Simulation summary

Crystal; Symmetry; Method; Mean atomic volume [Å3/atom]; experiment
dehydroxylated pyrophyllite (Al2Si4O11); #2; rVV10; 13.2; volume = 13.06 Å³/atom (diffraction)
Al3PtWNb; #160; HSE06; 15.0; -
ZnCa; #221; PBEsol; 23.5; -
YMn4Si2; Cmmm; PBEsol; 13.5; -
Na4La2TcReN8; C2; PET-OMat-S (machine-learned potential); 17.8; -
GaAgScLa; #216; PBEsol; 22.9; -
Zr2YCa3N6; #12; r2SCAN; 13.8; -
ordered Al0.75Ga0.25Se0.5S0.5; #8; rev-vdW-DF2; 23.7; -
AlAgAu2; #123; r²SCAN+D3(BJ); 16.4; -
Ir5Mo4V; #123; SevenNet-0 (machine-learned potential); 14.9; -
rock-salt VN; Fm-3m; PBEsol; 8.5; volume = 8.77 Å³/atom (diffraction)
Al3B2N4P; #44; PET-OMat-S (machine-learned potential); 9.9; -